Computed values

## tetragonal O7Ru2Sr3
DFT-r2SCAN results
mean atomic volume: 13.2 Å3/atom
experiment: volume = 12.96 Å³/atom (diffraction)

## C14H4S12 (P-1), uniaxially strained by +1% along [010]
rVV10 results
mean atomic volume: 15.2 Å3/atom
experiment: unstrained C14H4S12 (P-1): volume = 15.67 Å³/atom (292 K, diffraction)

## CClF3 (Cmc21), at 4 GPa
MACE-MPA-0+D3(BJ) (machine-learned potential) results
mean atomic volume: 13.3 Å3/atom

## InSe (P6_3mc)
rVV10 results
mean atomic volume: 30.8 Å3/atom

## YMnCuP2 (I-4m2)
MACE-MPA-0 (machine-learned potential) results
remark: not the ground state
mean atomic volume: 14.8 Å3/atom

## MgCdNi4Ga2 (Cmmm)
MACE-MPA-0 (machine-learned potential) results
mean atomic volume: 13.5 Å3/atom

## Cu3Ni3Ru (I4mm)
DFT-PBEsol results
mean atomic volume: 11.3 Å3/atom

## Cu2O3S (P2_1/c)
DFT-r2SCAN results
mean atomic volume: 11.4 Å3/atom

## BaCuInSeTe2 (Cmc2_1)
DFT-PBEsol results
mean atomic volume: 27.8 Å3/atom

## Au3In2 (Fddd)
SevenNet-l3i5 (machine-learned potential) results
mean atomic volume: 22.1 Å3/atom

## Al4NP2Sb (Amm2)
DFT-r2SCAN results
mean atomic volume: 19.4 Å3/atom

## Cd3S4Se2Zn3 (C2/m)
PBEsol+D3 results
mean atomic volume: 18.2 Å3/atom

## Co8Ga4Mn3Ti (Pm-3m)
DFT-PBEsol results
mean atomic volume: 11.4 Å3/atom

## Ag6Pd (R-3m)
GFN1-xTB (tight binding) results
mean atomic volume: 18.6 Å3/atom

## Ag2Al6MoNi (Amm2), uniaxially strained by -2% along [100]
DFT-PBEsol results
mean atomic volume: 14.7 Å3/atom

## PS2Sc (C2/c)
DFT-PBEsol results
mean atomic volume: 19.0 Å3/atom

## BiO2Sr2Te3Y (Cm), under biaxial strain of -2.4% in the (001) plane
DFT-PBEsol results
mean atomic volume: 26.0 Å3/atom

## CaLa2ZrO6 (R3)
GAM results
mean atomic volume: 15.6 Å3/atom

## N3Zr4 (R3m), under biaxial strain of +0.8% in the (0001) plane
MACE-MPA-0 (machine-learned potential) results
mean atomic volume: 14.2 Å3/atom

## AgHf4In3 (I4/mmm), under biaxial strain of +3% in the (100) plane
DFT-r2SCAN results
mean atomic volume: 21.3 Å3/atom

## AuPdV (Pmmm), uniaxially strained by -2% along [001]
PET-OMat-S (machine-learned potential) results
mean atomic volume: 15.1 Å3/atom

## O5V2 (I4/mmm)
DFT-PBEsol results
mean atomic volume: 11.6 Å3/atom
experiment: O5V2 (Pmmn): volume = 12.80 Å³/atom (292 K, diffraction)

## Ni3PtTa8 (I4/m)
PET-OMat-S (machine-learned potential) results
mean atomic volume: 16.2 Å3/atom

## O6PtSr2Ti (I4/m)
DFT-PBEsol results
mean atomic volume: 11.9 Å3/atom